Simulation summary

monoclinic Li3TaNb2Co3Al3 (space group Cc, monoclinic) by r²SCAN+rVV10 -> E_form -0.13 eV per atom
Mg12S10TeSe (space group C2) by PET-OMAD-S (machine-learned potential) -> E_form -1.34 eV per atom
orthorhombic BaGa2Si2 (space group Cmcm, orthorhombic) by LDA (remark: doubtful: it includes the strain energy of another functional's geometry) -> E_form -0.34 eV per atom
hexagonal Hf2Si (space group P-62m, hexagonal) by TM -> E_form -0.78 eV per atom; vs lab value: Hf2Si (I4/mcm): formation enthalpy -190 kJ/mol (298 K)
tetragonal ZrPd3 (space group I4/mmm, tetragonal) by HSE06 (remark: doubtful: it includes the strain energy of another functional's geometry) -> E_form -0.95 eV per atom; vs lab value: ZrPd3 (P63/mmc): formation enthalpy -337.6 kJ/mol (powder, direct synthesis calorimetry)
orthorhombic Ba2Ti2PN3 (space group Imma, orthorhombic) by LDA (remark: doubtful: it includes the strain energy of another functional's geometry) -> E_form -1.62 eV per atom
monoclinic ZrPt2Se5Te (space group Cm, monoclinic) by r²SCAN+rVV10 (remark: doubtful: it includes the strain energy of another functional's geometry) -> E_form -0.71 eV per atom
monoclinic Ba2ZnO3 (space group C2/c, monoclinic) by AM05 (remark: doubtful: it includes the strain energy of another functional's geometry) -> E_form -2.42 eV per atom
orthorhombic LuFeO3 by HSE06 -> E_form -2.69 eV per atom
tetragonal VMoNi8 (space group P4/m, tetragonal) by PBEsol -> E_form -0.15 eV per atom
Ta3VIr2Co4 (space group Amm2) by r2SCAN -> E_form -0.27 eV per atom
monoclinic SnPt3S2Se6 (space group Pm, monoclinic) by LDA (remark: doubtful: it includes the strain energy of another functional's geometry) -> E_form -0.41 eV per atom
monoclinic La2YIn3SeS5 (space group Cm, monoclinic) by SOGGA (remark: doubtful: it includes the strain energy of another functional's geometry) -> E_form -1.33 eV per atom
RuPd2O6 (space group P-31m) by r²SCAN+rVV10 -> E_form -0.62 eV per atom
orthorhombic CsUHfTe5 (space group Pmma, orthorhombic) by LDA (remark: doubtful: it includes the strain energy of another functional's geometry) -> E_form -0.77 eV per atom
tetragonal TaNi2AlGe2 (space group I4mm, tetragonal) by PBEsol -> E_form -0.24 eV per atom